Computed values

When MnP-type iridium monosilicide (space group Pnma, orthorhombic) is calculated with r²SCAN, the volumetric mass density is 12.96 g/cm3, the average nearest-neighbor distance ⟨d$_{NN}$⟩ is 2.404 angstrom, the cell parameter a is 5.545 angstrom, the unit cell dimension b is 3.242 angstrom, the c is 6.281 angstrom and the mean distance between the iridium site and the 10 closest atoms is 2.657 angstrom. As measured, IrSi (Pnma) has a density of 13.065 g/cm³ (X-ray) and a = 5.558, b = 3.211, c = 6.273 Å (diffraction, on the paper's own axes). When Ca2RuN2 (space group I4/mmm) is calculated with r²SCAN, the volumetric mass density is 4.351 g/cm3, the average nearest-neighbor distance ⟨d$_{NN}$⟩ is 2.088 angstrom, the cell parameter a is 3.615 angstrom, the c is 12.22 angstrom and the mean distance between the ruthenium site and the 2 closest atoms is 1.828 angstrom. When LuHf2NbO8 (space group I-4) is calculated with HSE, the volumetric mass density is 9.135 g/cm3, the average nearest-neighbor distance ⟨d$_{NN}$⟩ is 1.988 angstrom, the cell parameter a is 5.113 angstrom, the c is 10.47 angstrom and the mean distance between the lutetium site and the 4 closest atoms is 2.230 angstrom. When hexagonal FrYTe$_2$ (space group P6$_3$/mmc, hexagonal) is calculated with HSE, the volumetric mass density is 5.833 g/cm3, the average nearest-neighbor distance ⟨d$_{NN}$⟩ is 3.302 angstrom, the cell parameter a is 4.544 angstrom, the c is 18.06 angstrom and the mean distance between the yttrium site and the 6 closest atoms is 3.116 angstrom. When orthorhombic RbLi5O6 (space group Imm2) is calculated with r²SCAN, the volumetric mass density is 2.651 g/cm3, the average nearest-neighbor distance ⟨d$_{NN}$⟩ is 1.766 angstrom, the cell parameter a is 4.300 angstrom, the unit cell dimension b is 10.47 angstrom, the c is 6.016 angstrom and the mean interatomic distance between rubidium and its 6 nearest neighbouring atoms is 2.756 angstrom. When trigonal PbGe$_4$C (space group P3m1, trigonal) is calculated with r²SCAN, the volumetric mass density is 6.742 g/cm3, the average nearest-neighbor distance ⟨d$_{NN}$⟩ is 2.279 angstrom, the cell parameter a is 3.374 angstrom, the c is 12.73 angstrom and the mean distance between the lead site and the 4 closest atoms is 3.241 angstrom. We ran GGA-PBEsol on tetragonal Sc$_6$Co$_2$NiPt$_3$ (space group I4mm, tetragonal) and found that its volumetric mass density is 8.849 g/cm3, its average nearest-neighbor distance ⟨d$_{NN}$⟩ is 2.730 angstrom, its cell parameter a is 4.496 angstrom, its c is 19.16 angstrom, its mean interatomic distance between nickel and its 8 nearest neighbouring atoms is 2.764 angstrom and its mean interatomic distance between platinum and its 8 nearest neighbouring atoms is 2.791 angstrom. When tetragonal Cs$_2$PtH$_4$ (space group I4/mmm, tetragonal) is calculated with HSE, the volumetric mass density is 4.471 g/cm3, the average nearest-neighbor distance ⟨d$_{NN}$⟩ is 2.083 angstrom, the cell parameter a is 6.321 angstrom, the c is 8.645 angstrom and the mean distance between the cesium site and the 8 closest atoms is 3.163 angstrom. We ran HSE on rhombohedral ordered Cd$_{0.75}$Hg$_{0.25}$Se (space group R3m, rhombohedral) and found that its volumetric mass density is 6.087 g/cm3, its average nearest-neighbor distance ⟨d$_{NN}$⟩ is 2.663 angstrom, its cell parameter a is 4.352 angstrom, its c is 42.60 angstrom and its mean distance between the mercury site and the 4 closest atoms is 2.671 angstrom. We ran r²SCAN on cubic Li$_{12}$BiSb$_3$ (space group Pm-3m, cubic) and found that its volumetric mass density is 3.843 g/cm3, its average nearest-neighbor distance ⟨d$_{NN}$⟩ is 2.834 angstrom, its cell parameter a is 6.574 angstrom, its mean interatomic distance between antimony and its 8 nearest neighbouring atoms is 2.838 angstrom and its mean interatomic distance between bismuth and its 8 nearest neighbouring atoms is 2.873 angstrom. When rhombohedral In$_3$AlSbAs$_3$ (space group R3m, rhombohedral) is calculated with r²SCAN, the volumetric mass density is 5.194 g/cm3, the average nearest-neighbor distance ⟨d$_{NN}$⟩ is 2.599 angstrom, the cell parameter a is 4.333 angstrom, the c is 42.35 angstrom and the mean distance between the aluminum site and the 4 closest atoms is 2.608 angstrom. When tetragonal B$_7$N$_5$As$_2$ (space group I-4m2, tetragonal) is calculated with r²SCAN, the volumetric mass density is 4.476 g/cm3, the average nearest-neighbor distance ⟨d$_{NN}$⟩ is 1.685 angstrom, the cell parameter a is 2.802 angstrom, the c is 27.94 angstrom and the mean distance between the arsenic site and the 4 closest atoms is 1.944 angstrom. We ran r²SCAN on orthorhombic KAuSeS (space group Pmc2$_1$, orthorhombic) and found that its volumetric mass density is 5.463 g/cm3, its average nearest-neighbor distance ⟨d$_{NN}$⟩ is 2.647 angstrom, its cell parameter a is 3.601 angstrom, its unit cell dimension b is 7.672 angstrom, its c is 7.637 angstrom and its mean interatomic distance between selenium and its 2 nearest neighbouring atoms is 2.473 angstrom. We ran r²SCAN on C15b MgCu$_4$Sn (ε$_{biax}$ = +2% in the (001) plane) and found that its volumetric mass density is 7.547 g/cm3, its average nearest-neighbor distance ⟨d$_{NN}$⟩ is 2.604 angstrom, its minimum first-shell coordination distance d$_{min}$ of Mg is 2.877 angstrom, its distance from Mg to its farthest first-shell neighbor is 3.051 angstrom and its (001) out-of-plane strain is -1.585 %. We ran GGA-PBEsol on Fe2AlGe (space group P4/mmm) and found that its volumetric mass density is 7.726 g/cm3, its average nearest-neighbor distance ⟨d$_{NN}$⟩ is 2.452 angstrom, its cell parameter a is 3.993 angstrom, its c is 2.849 angstrom and its mean distance between the aluminum site and the 8 closest atoms is 2.452 angstrom. We ran r2SCAN+D3(BJ) on Pt3STe5 (space group R3) and found that its volumetric mass density is 9.700 g/cm3, its average nearest-neighbor distance ⟨d$_{NN}$⟩ is 2.592 angstrom, its cell parameter a is 6.851 angstrom, its c is 15.86 angstrom and its mean interatomic distance between tellurium and its 3 nearest neighbouring atoms is 2.684 angstrom.